Simulation summary

green phase Er-211; r2SCAN, with PBEsol+U's ε∞; low-frequency dielectric constant: 18; vs lab value: static permittivity 13.5 (ceramic, microwave frequency)
indium monophosphide; revPBE+D3; low-frequency dielectric constant: 13; vs lab value: static permittivity 12.6 (cubic)
scheelite-type potassium metaperiodate; PBE0; low-frequency dielectric constant: 6; vs lab value: static permittivity 5.09 (scheelite structure, polycrystal, 298 K)
orthorhombic stannous sulfide in Pnma; r2SCAN0; low-frequency dielectric constant: 20; vs lab value: static permittivity 32 (orthorhombic, distorted NaCl)
fluorite-type barium difluoride; HSEsol; low-frequency dielectric constant: 8; vs lab value: static permittivity 7.33 (fluorite, single crystal, at 1 MHz)
dipotassium trimolybdate in C2/c; revPBE (remark: it relaxed far from the starting structure); low-frequency dielectric constant: 12; vs lab value: static permittivity 5.6 (ceramic, microwave frequency, sintered at 520 °C)
cadmoindite (cadmium thioindate); hybrid DFT (HSE06); low-frequency dielectric constant: 12; vs lab value: static permittivity 17
wolframite-type magnesium wolframate; r2SCAN+rVV10; low-frequency dielectric constant: 13; vs lab value: static permittivity 18 (298 K, component eps11, 5-500 kHz)
cubic cobaltous oxide in Fm-3m; PBE0; low-frequency dielectric constant: 14; vs lab value: static permittivity 12.9 (single crystal, 298 K, dielectric measurement)
Co4Nb2O9 in P-3c1; PBE+U; low-frequency dielectric constant: 22; vs lab value: static permittivity 16.4 (ceramic, at microwave frequency)
PbO in P4/nmm; HSE06+D3; low-frequency dielectric constant: 16; vs lab value: static permittivity 25.9 (tetragonal)
orthorhombic YFO; r2SCAN, with HSE06's ε∞; low-frequency dielectric constant: 29
LB4 in I4<sub>1</sub>cd; r2SCAN+D3; low-frequency dielectric constant: 7; vs lab value: static permittivity 8.2 (single crystal, SAW substrate)
BaGa2Si2O8 in C2/c; PBE+D3; low-frequency dielectric constant: 8; vs lab value: BaGa2Si2O8 (phase not stated): static permittivity 7.6 (ceramic, microwave frequency)
orthorhombic copper metagermanate; HSE06+D3; low-frequency dielectric constant: 7
magnesite (MgCO3) in R-3c; DFT-LDA; low-frequency dielectric constant: 7; vs lab value: static permittivity 8.1 (291 K, at 0.2 MHz)
nitrate of potash phase II; DFT (r2SCAN); low-frequency dielectric constant: 4; vs lab value: static permittivity 5 (niter)
rock-salt sodium fluoride; PBE0; low-frequency dielectric constant: 5; vs lab value: static permittivity 5.1 (NaCl structure, single crystal, 298 K)
germanium; HSE06+D3; low-frequency dielectric constant: 15; vs lab value: static permittivity 16 (n-type)
cupric sulfate in Pnma; DFT (PBEsol); low-frequency dielectric constant: 13; vs lab value: static permittivity 10.3 (298 K, at 60 MHz)
neodymium scandium oxide in Pnma; DFT (r2SCAN); low-frequency dielectric constant: 24; vs lab value: static permittivity 27 (perovskite, polycrystal)
BaGa2Ge2O8 in P21/c; DFT-LDA; low-frequency dielectric constant: 8; vs lab value: static permittivity 7 (P21/a, ceramic, at ~13 GHz, 98% dense)
rock-salt sodium bromide in Fm-3m; r2SCANh; low-frequency dielectric constant: 6; vs lab value: static permittivity 6.4 (table mostly at 300 K)
åkermanite (dicalcium magnesium disilicate); B3LYP; low-frequency dielectric constant: 12; vs lab value: static permittivity 11.7 (in the basal plane, 295 K, capacitance)